C12H8N4O14Pr2 (C2/c): calculated and measured properties

Volume: calculated: r2SCAN+rVV10 11.65 Å³/atom | measured: 12.00 Å³/atom (293 K, diffraction)